Simulation summary

crystal	space group	case	method	remark	result	lab value
A-type Y2O3	P-3m1	-	SevenNet-0 (machine-learned potential)	-	atomic volume 13.9 Å^3/atom	Y2O3 (Ia-3): volume 14.81 Å³/atom (diffraction)
PbAl2HfO6	No. 123	-	PBEsol	-	enthalpy of formation -2.59 eV per atom	-
MgPb2Se2Te	No. 44	-	PBEsol	-	electron band mass 0.18 mₑ	-
Cu2InGaO4	P2/m	-	LDA	-	min. optical phonon freq. at Γ (imag. as negative) 40.46 cm⁻¹	-
TiSiO4	I-4	-	MS2	doubtful	electron band mass 3.71 mₑ	-
Re4Se5S3	No. 8	-	rev-vdW-DF2	-	atomic volume 19.6 Å^3/atom	-
SnSiO4	No. 65	(001) plane strained biaxially by +0.75%	PBEsol	without LO-TO splitting	top zone-centre optical mode 811 cm⁻¹	-
Ga2PBr	-	nanosheet	PBEsol	-	workfunction 5.34 eV	-
Ta2NbPO10	Pmm2	-	PBEsol	-	calculated band gap 0.61 eV	-
NbSi	No. 65	-	PBEsol	-	electronic DOS in a window of about ±0.2 eV centered on the Fermi energy 0.516 states/eV per atom	-
SnGeO4	No. 31	-	MACE-MPA-0 (machine-learned potential)	-	enthalpy of formation -1.76 eV per atom	-
ZrPtS2Se2	No. 12	(100) plane strained biaxially by +0.5%	PBE+D3(BJ)	-	atomic volume 21.0 Å^3/atom	-
HfNbP2	No. 164	P-3m1 configuration, 25% heteroatomic pairs	PBE	doubtful: it includes the strain energy of another functional's geometry	enthalpy of formation -1.04 eV per atom	-
Co2ZrSnH6	No. 38	(001) plane strained biaxially by -1.6%	PBEsol	-	electronic DOS in a window of about ±0.2 eV centered on the Fermi energy 0.500 states/eV per atom; spin polarisation near the Fermi level -10.84 %; maximum atom-resolved spin moment 0.363 μB; energy difference ΔE with respect to the unstrained lattice 3.576 meV atom⁻¹; mean in-plane normal stress in the tension-positive convention -3.993 GPa	-
InSe	I4/mcm	-	MACE-MPA-0 (machine-learned potential)	without LO-TO splitting	top zone-centre optical mode 220 cm⁻¹	InSe (γ (3R), R3m): highest zone-centre phonon 225 cm⁻¹ (single crystal, A1 nonpolar mode, Raman scattering)
LiAg2Ge	Fm-3m	-	r²SCAN	-	electronic DOS in a window of about ±0.2 eV centered on the Fermi energy 0.235 states/eV per atom; mean magnitude of the group velocity on the Fermi surface 10.96 10⁵ m/s	-
Ba3MgP2O	No. 123	-	PBEsol+U	-	atomic volume 31.3 Å^3/atom	-
InB5N6	No. 189	under 4 GPa	r²SCAN+D3(BJ)	-	unit cell dimension a 4.617 Å; c-axis lattice parameter 6.167 Å; theoretical density 3.689 g/cc; average nearest-neighbor distance 1.507 Å; distance from boron to the closest atom in its first coordination shell 1.386 Å; longest B bond length in the first coordination shell 1.541 Å	-
Na2CdSn	P63/mmc	-	BLYP	-	calculated band gap 0.00 eV	-
W3MoSe5Te3	P3m1	+3% shear strain between [11-20] and [0001]	HSE06@PBE	-	calculated band gap 1.09 eV	-
H2CdTiO4	Pm	-	PBE+U	-	electron band mass 1.29 mₑ	-
zinc chloride	No. 12	-	rev-vdW-DF2	-	atomic volume 21.2 Å^3/atom	ZnCl2 (P21/c): volume 25.33 Å³/atom (diffraction)
zincblende mercury selenide	No. 216	lattice fixed to that of CdSe	PBE	-	incompressibility 49 GPa	unstrained HgSe (F-43m): bulk modulus 48.3 GPa
Cd3Ga2SnO8	No. 8	(100) plane strained biaxially by -2%	PBE	-	unit cell dimension a 18.71 Å; lattice parameter b 3.332 Å; c-axis lattice parameter 5.924 Å; theoretical density 6.555 g/cc; average nearest-neighbor distance 2.047 Å; distance from cadmium to the closest atom in its first coordination shell 2.163 Å	-